Calculated properties

gallium arsenide (GaAs); SCAN; computed smallest direct gap 0.767 eV; vs observed: band gap 1.42 eV (zincblende, 300 K, spectroscopic ellipsometry)
Al$_{2}$GaAs$_{3}$ (No. 119); HSE06@PBE; computed smallest direct gap 2.006 eV
MgGaAlO$_{4}$ (No. 160); WC; computed smallest direct gap 2.885 eV
MgSrSe$_{2}$ (No. 166), (0001) plane strained biaxially by -0.75%; HSE06@PBE; computed smallest direct gap 3.394 eV